Calculated properties

Task: estimate the MACE-MPA-0 (machine-learned potential) result for AlGa2Sb3 in I-4m2, no. 119 (-3% biaxial strain in the (001) plane) (remark: without LO-TO splitting).
Answer: highest optical phonon frequency at Γ 301 cm-1

Task: estimate the PET-OMat-S (machine-learned potential) result for NbAlBa2Se6 in P4/mmm, no. 123 (remark: without LO-TO splitting).
Answer: highest optical phonon frequency at Γ 215 cm-1

Q: What does SevenNet-l3i5 (machine-learned potential) give for Pb2ZrHfO6 in P4mm (remark: without LO-TO splitting)?
A: The highest optical phonon frequency at Γ is 749 cm-1.

Task: estimate the r2SCAN meta-GGA result for rock-salt indium nitride in Fm-3m, no. 225 (remark: without LO-TO splitting).
Answer: highest optical phonon frequency at Γ 284 cm-1
When InN (F-43m) is measured, the highest zone-centre phonon is 457 cm⁻¹ (film, Raman scattering).

Q: What does SevenNet-l3i5 (machine-learned potential) give for Al2YLaO6 in R32, no. 155 (remark: without LO-TO splitting)?
A: The highest optical phonon frequency at Γ is 720 cm-1.

Task: estimate the DFT (PBEsol) result for L12 Pt3Ag in Pm-3m (+1.5% biaxial strain in the (110) plane, other dimensions held) (remark: without LO-TO splitting).
Answer: highest optical phonon frequency at Γ 195 cm-1

Task: estimate the MACE-MPA-0 (machine-learned potential) result for Mg2GeTiO6 in P4/mmm, no. 123 (remark: without LO-TO splitting).
Answer: highest optical phonon frequency at Γ 828 cm-1

Q: What does MACE-MPA-0 (machine-learned potential) give for Ni4Pd4CoFe3 in Pmm2, no. 25 (remark: without LO-TO splitting)?
A: The highest optical phonon frequency at Γ is 232 cm-1.

Task: estimate the DFT (PBE) result for NiRuSi in F-43m, no. 216 (remark: without LO-TO splitting).
Answer: highest optical phonon frequency at Γ 280 cm-1

Q: What does SevenNet-0 (machine-learned potential) give for GeCO4 in C2, no. 5 (remark: without LO-TO splitting)?
A: The highest optical phonon frequency at Γ is 1036 cm-1.

Task: estimate the PET-OMat-S (machine-learned potential) result for ordered MgS0.5Se0.5 in R-3m, no. 166 (+2.4% biaxial strain in the (11-20) plane) (remark: without LO-TO splitting).
Answer: highest optical phonon frequency at Γ 329 cm-1

Q: What does MACE-MPA-0 (machine-learned potential) give for titanium orthosilicate in I-4, no. 82 (remark: without LO-TO splitting)?
A: The highest optical phonon frequency at Γ is 963 cm-1.